Calculated properties

HSE06 hybrid DFT predicts that AgCuCdGeS4 (I-4) has a calculated min. direct gap of 1.506 eV.

GGA-PBEsol gives HfNi$_{3}$ (#221) a min. optical phonon freq. at Γ (imag. as negative) of 148.3 cm-1.

GGA-PBEsol gives WVC2 (Pmm2) a formation energy from the elements of -0.17 eV per atom.

MACE-MPA-0 (machine-learned potential) predicts that Mg$_{3}$Pt$_{6}$CoNi$_{2}$ (#12) has an isotropic shear modulus μ (Hill approximation) of 72.83 GPa, a Young's modulus E in the Hill approximation of 190.2 GPa, a maximum zone-centre phonon frequency ω$_{max}$ of the modelled cell of 335.1 cm-1, an energy relative to the composition-weighted average of MgPt$_{2}$Ni and MgPt$_{2}$Co in their Cmmm forms of -0.292 meV/atom, an isotropic Poisson ratio (VRH) of 0.306 and an isotropic aggregate V$_{P}$ of 4.382 km s⁻¹.

GGA-PBEsol predicts that ScBiSe3 (P21/m) (remark: doubtful) has an average high-frequency dielectric constant of 12.02 and a static refractive index n(0) averaged over directions of 3.466.

HSE03+SOC gives Zr$_{2}$GeN (#194) a density of states N(E) averaged over approximately E$_{F}$ ± 0.2 eV of 0.351 states/eV per atom.

r2SCAN meta-GGA gives HfTi$_{2}$N$_{2}$ (#71) (under 10 GPa) a maximum first-shell bond length around titanium of 2.077 Å and a volume change of -4.250 %.

r2SCAN meta-GGA predicts that Ba$_{2}$Sr$_{3}$CaO$_{6}$ (#12) (remark: doubtful: the cell and its end members may not have kept one structure) has an energy relative to the composition-weighted average of SrCaO$_{2}$ and BaSrO$_{2}$ in their P4/mmm forms of 2.098 meV/atom.

GGA-PBEsol predicts that CaInAlGe2 (P3m1) (remark: without LO-TO splitting) has a highest optical phonon frequency at Γ of 269 cm-1.

PET-OMat-S (machine-learned potential) predicts that Mn2OSe (I-42d) (remark: not the ground state) has an elastic tensor component C$_{44}$ of 32.26 GPa, an isotropic Poisson ratio (VRH) of 0.401, an isotropic aggregate V$_{P}$ of 4.557 km s⁻¹, a polycrystalline shear wave velocity of 1.851 km s⁻¹ and a Debye temperature from elastic constants of 231.8 K.

r2SCAN meta-GGA predicts that Sc$_{2}$CuAl (#123) has a volume per atom of 18.2 Å^3/atom.

r2SCAN+D3(BJ) gives Sn$_{4}$HfS$_{4}$Se$_{6}$ (#156) a min. optical phonon freq. at Γ (imag. as negative) of 12.75 cm-1.

rSCAN gives ordered Sr$_{0.5}$Ca$_{0.5}$F (#166) (remark: doubtful: it includes the strain energy of another functional's geometry) a formation energy from the elements of -3.10 eV per atom.

HSE06 hybrid DFT predicts that RbBC (#194) has a calculated band gap E$_{g}$ of 0.66 eV.

HSE06 hybrid DFT gives V2IrC (R3m) (-0.5% uniaxial strain along [11-20]) (remark: without LO-TO splitting) a highest optical phonon frequency at Γ of 762 cm-1.

HSE06 hybrid DFT predicts that Ca2HgO3 (R-3m) has a calculated band gap E$_{g}$ of 3.51 eV.

r2SCAN+SOC gives Pt$_{2}$ZnCu$_{5}$ (#139) a density of states N(E) averaged over approximately E$_{F}$ ± 0.2 eV of 0.224 states/eV per atom.

r2SCAN-L predicts that MnRhPtSn (#216) has a net magnetization of 1.11 μB/atom.

PET-OMat-S (machine-learned potential) gives Mn$_{5}$Pt (#65) an isotropic shear modulus μ (Hill approximation) of 77.31 GPa, a Young's modulus E in the Hill approximation of 180.7 GPa, an isotropic Poisson ratio (VRH) of 0.169, an isotropic aggregate V$_{P}$ of 4.379 km s⁻¹, a polycrystalline shear wave velocity of 2.764 km s⁻¹ and a Debye temperature from elastic constants of 386.6 K.

MN12-SX predicts that β-TeO$_{3}$ (-1.2% biaxial strain parallel to (0001)) has a calculated band gap E$_{g}$ of 3.29 eV. Measurements on unstrained TeO3 (VF3-type rhombohedral (phase I, beta-TeO3), R-3c) find a band gap of 3.25 eV (powder).

vdW-DF2 predicts that Nb$_{6}$Pt$_{3}$CuNi$_{2}$ (#12) has a density of states N(E) averaged over approximately E$_{F}$ ± 0.4 eV of 0.846 states/eV per atom and an energy relative to the composition-weighted average of Nb$_{2}$PtNi and Nb$_{2}$PtCu in their P4/mmm forms of -1.206 meV/atom.

MACE-MPA-0 (machine-learned potential) predicts that Ta$_{2}$NiAl$_{3}$ (#166) has a volume per atom of 14.8 Å^3/atom.

r2SCAN+rVV10 gives K$_{2}$TiBr$_{4}$Cl$_{2}$ (#139) (remark: doubtful) an average electron effective mass of 1.84 mₑ.

GGA-PBEsol predicts that ordered Ga$_{0.5}$Al$_{0.5}$P (#115) (under uniaxial strain of +3% in the [100] direction) has a lattice parameter c of 5.372 Å, a ρ of 3.200 g/cm3, a mean nearest-neighbour (NN) spacing of 2.363 Å, a shortest bond length from Al to its first coordination sphere of 2.364 Å, a maximum first-shell bond length around aluminum of 2.385 Å and a mean lateral strain ε$_{lat}$ of -0.754 %.